| Crystal | Space group | Case | Functional | Result | experiment |
|---|---|---|---|---|---|
| Cu2Sc | I4/mmm, No. 139 | - | r2SCAN | density of states within about 0.2 eV of the Fermi energy 0.354 states/eV per atom; avg. Fermi velocity vF 5.340 10⁵ m/s | - |
| nitratine (sodium nitrate) | R-3c, No. 167 | under 5 GPa | SCAN | volume 10.7 Å^3/atom | NaNO3 (R-3c) at ambient pressure: volume = 12.28 Å³/atom (diffraction) |
| AlSb | F-43m | +3% uniaxial strain along [001] | PBEsol on HSE06 bands + spin-orbit coupling | isotropically averaged electron mobility μe at 300 K 436.6 cm² V⁻¹ s⁻¹; μe along the stress axis at 300 K 587.3 cm² V⁻¹ s⁻¹; mean transverse electron mobility (⊥ to the loading axis, 300 K) 361.3 cm² V⁻¹ s⁻¹; orientation-averaged mobility of holes at 300 K 1024 cm² V⁻¹ s⁻¹; longitudinal hole mobility μh (along the stress, T = 300 K) 692.8 cm² V⁻¹ s⁻¹; average hole mobility perpendicular to the stress at 300 K 1189 cm² V⁻¹ s⁻¹ | unstrained AlSb (cubic, F-43m): electron mobility = 200 cm²/(V s) (300 K), hole mobility = 420 cm²/(V s) (300 K) |
| Y2Ni3S2 | R-3m, No. 166 | - | PBEsol | B0 92 GPa | - |